DFT results

Crystal & Symmetry & Case & Functional & Volume [Å³ per atom] & experimental value \\
\hline
TaPdCuIn & F-43m & - & MS-PBEl & 16.0 & - \\
SnAlF$_5$ & Immm & - & DFT (PBEsol) & 14.9 & - \\
HfGa2-type TiAl$_2$ & - & under 15 GPa pressure & EAM (force field) & 15.2 & TiAl2 (Cmmm) at ambient pressure: volume = 16.09 Å³/atom (diffraction) \\
V5Cu & P4/mmm & - & hybrid DFT (HSE06) & 12.9 & - \\
Cr3AgSe8 & C2/m & spins ferromagnetic & DFT (PBEsol) & 22.3 & - \\
MgAuSb & F-43m & -2% biaxial strain in the (001) plane & PET-OMAD-S (machine-learned potential) & 22.1 & - \\
Cs3NbO4 & Imm2 & -1.5% biaxial strain in the (001) plane & vdW-DF & 27.0 & - \\
ordered Mo$_{0.5}$W$_{0.5}$Pt$_2$Si$_3$ & Pm & -3% (001) biaxial strain & DFT (r2SCAN) & 14.2 & - \\
C4F12O5Sb2 & C2/c & at 4 GPa & vdW-DF3-opt1 & 11.5 & C4F12O5Sb2 (C2/c) at ambient pressure: volume = 14.76 Å³/atom (diffraction) \\
W$_9$Cu & Cmmm & - & DFT (PBEsol) & 15.3 & - \\
Fe$_2$Al$_3$Sn & Fd-3m & - & BEEF-vdW & 15.1 & - \\
ZrMnRh$_2$ & P4/mmm & - & DFT (r2SCAN) & 15.9 & - \\